monoclinic GaTe
functional: PET-OMAD-S+D3(BJ) (machine-learned potential)
volume: 27.5 Å³/atom
experiment: volume 29.94 Å³/atom (diffraction)

cubic Mg3ZnO4 (space group Pm-3m, cubic)
functional: PET-MAD-S 1.6 (machine-learned potential)
volume: 9.4 Å³/atom

delta′-Ti2N (space group I41/amd)
functional: PBEsol
volume: 12.3 Å³/atom
experiment: volume 12.58 Å³/atom (diffraction)

tetragonal HfCoNiSi2 (space group I-4m2, tetragonal)
functional: PET-OMat-S (machine-learned potential)
volume: 13.4 Å³/atom